First-principles data

| compound | space group | system | theory | result | measured |
|---|---|---|---|---|---|
| Ga3P2As | No. 44 | - | LDA | calculated min. direct gap 1.282 eV | - |
| MgGdNi4 | F-43m | - | GGA-PBEsol | lattice parameter a 6.920 Å | a = 7.037 Å (powder X-ray diffraction) |
| wurtzite zinc selenide | No. 186 | - | GGA-PBEsol | calculated bandgap energy 1.30 eV | band gap 2.8 eV (wurtzite) |
| MoCo3 (111) surface | No. 221 | 4.1 Å thick layer | GGA-PBE | magnetization M 0.50 μB per atom | - |